crystal; space group; functional; calculated bandgap energy [eV]; lab value
potassium cadmium phosphide (K4CdP2); R-3m; r2SCAN+rVV10; 1.14; -
intermetallic CeMgHg2; Fm-3m; DFT-r2SCAN; 0.00; -
Sr2ScSbO6; Fm-3m; DFT-HSE06; 5.82; -
barium yttrium niobium oxide (Ba2YNbO6); I4/m; DFT-HSE06; 4.61; Ba2YNbO6 (Fm-3m): band gap = 3.8 eV (powder, diffuse reflectance)
Tl2CdSnTe4; I-42m; DFT-HSE06; 0.76; -
strontium aluminum niobium oxide (Sr2AlNbO6); Fm-3m; DFT-HSE06; 4.51; -
potassium silver telluride (KAgTe); P63/mmc; G0W0 with spin-orbit coupling; 1.47; -
Ba2ScSbO6; Fm-3m; DFT-r2SCAN; 4.19; band gap = 4.2 eV (powder, diffuse reflectance)